GW (G0W0 from r2SCAN) run on Bi2MoO6 [Cmce] finished: theoretical minimum direct band gap = 1.09 eV, quasiparticle weight at the valence band maximum = 0.72, quasi-particle pole strength at the conduction band bottom = 0.75, theoretical SOC-corrected band gap = 1.07 eV, theoretical E_g^dir (with SOC) = 1.07 eV [expt.: Bi2MoO6 (orthorhombic, Pca21): band gap = 2.74 eV (powder, UV-vis diffuse reflectance)]
HSE run on Na3Ce2CdS6 [C2/m] finished: theoretical minimum direct band gap = 0.33 eV
r²SCAN run on CsPaGeO5 [C2/c] finished: theoretical minimum direct band gap = 3.45 eV, theoretical SOC-corrected band gap = 3.15 eV
HSE run on GeF4 [I-43m] finished: theoretical minimum direct band gap = 8.26 eV, theoretical SOC-corrected band gap = 7.93 eV
HSE run on Ag2MnF8 [C2/m] finished: theoretical minimum direct band gap = 2.55 eV
HSE run on Cs2TiCl2F4 [C2/m] finished: theoretical minimum direct band gap = 4.88 eV, theoretical SOC-corrected band gap = 4.84 eV
HSE run on CsPbPuS3 [P21/m] finished: theoretical minimum direct band gap = 2.03 eV
HSE run on Rb3CeAc2O6 [C2/m] finished: theoretical minimum direct band gap = 2.36 eV
HSE run on YScV2O8 [I-4m2] finished: theoretical minimum direct band gap = 4.31 eV, theoretical SOC-corrected band gap = 4.30 eV
HSE run on AgBiW2O8 [C2/m] finished: theoretical minimum direct band gap = 3.99 eV, theoretical SOC-corrected band gap = 3.36 eV, theoretical E_g^dir (with SOC) = 3.50 eV
r2SCAN+U run on ZnCoPuO6 [P-31c] finished: theoretical minimum direct band gap = 1.27 eV, theoretical SOC-corrected band gap = 0.93 eV
HSE run on ilmenite-type ZnMnO3 finished: theoretical minimum direct band gap = 3.37 eV
r²SCAN run on LaPmO2Cl2 [P4mm] (remark: 4f levels left out) finished: theoretical minimum direct band gap = 4.73 eV
HSE run on C9H16O5Si2 [C2/c] finished: theoretical minimum direct band gap = 7.46 eV, theoretical SOC-corrected band gap = 7.44 eV
HSE run on Ca5CdO6 [C2/m] finished: theoretical minimum direct band gap = 4.90 eV, theoretical SOC-corrected band gap = 4.75 eV
r2SCAN+U run on Ba2PtNpO6 [C2/m] finished: theoretical minimum direct band gap = 1.18 eV, theoretical SOC-corrected band gap = 0.99 eV
GW (G0W0 from r2SCAN) run on La2InSbO7 [Imma] finished: theoretical minimum direct band gap = 4.32 eV, quasiparticle weight at the valence band maximum = 0.77, quasi-particle pole strength at the conduction band bottom = 0.82, theoretical SOC-corrected band gap = 4.33 eV, theoretical E_g^dir (with SOC) = 4.33 eV
HSE run on CoCr2Ti3(PO4)6 [P1] finished: theoretical minimum direct band gap = 1.86 eV
HSE run on NaHg2UCl6 [Fm-3m] finished: theoretical minimum direct band gap = 1.38 eV
HSE run on Ca3TaN3 [Cmcm] finished: theoretical minimum direct band gap = 1.19 eV, theoretical SOC-corrected band gap = 1.19 eV, theoretical E_g^dir (with SOC) = 1.19 eV
HSE run on C16H14CdN2O6 [C2/c] finished: theoretical minimum direct band gap = 3.74 eV, theoretical SOC-corrected band gap = 3.69 eV
HSE run on C14H14N2O2S2 [P-1] finished: theoretical minimum direct band gap = 3.95 eV, theoretical SOC-corrected band gap = 3.95 eV
HSE run on Ag3Bi3ZrS8 [R-3m] finished: theoretical minimum direct band gap = 1.99 eV, theoretical SOC-corrected band gap = 0.89 eV, theoretical E_g^dir (with SOC) = 1.45 eV
HSE run on RbGdF4 [P4/mmm] finished: theoretical minimum direct band gap = 8.48 eV
HSE run on AgFeBrCl3 [P1] finished: theoretical minimum direct band gap = 2.97 eV
HSE run on K2AgIn3F12 [R-3m] finished: theoretical minimum direct band gap = 4.41 eV, theoretical SOC-corrected band gap = 4.25 eV, theoretical E_g^dir (with SOC) = 4.25 eV
HSE run on ordered PuBr0.5Cl1.5 [C2/m] finished: theoretical minimum direct band gap = 0.71 eV
HSE run on Li2Ti2CoIrSi2 [P-4m2] finished: theoretical minimum direct band gap = 2.00 eV, theoretical SOC-corrected band gap = 1.72 eV, theoretical E_g^dir (with SOC) = 1.96 eV
HSE run on CdIn2F4 [I4/mmm] finished: theoretical minimum direct band gap = 1.97 eV, theoretical SOC-corrected band gap = 1.15 eV
HSE run on BiUTiO6 [P-31c] finished: theoretical minimum direct band gap = 3.16 eV
HSE run on Zn2(O2)F4 [Cm] finished: theoretical minimum direct band gap = 4.82 eV
HSE run on BaGaSbO5 [C2/c] finished: theoretical minimum direct band gap = 3.76 eV, theoretical SOC-corrected band gap = 3.73 eV, theoretical E_g^dir (with SOC) = 3.76 eV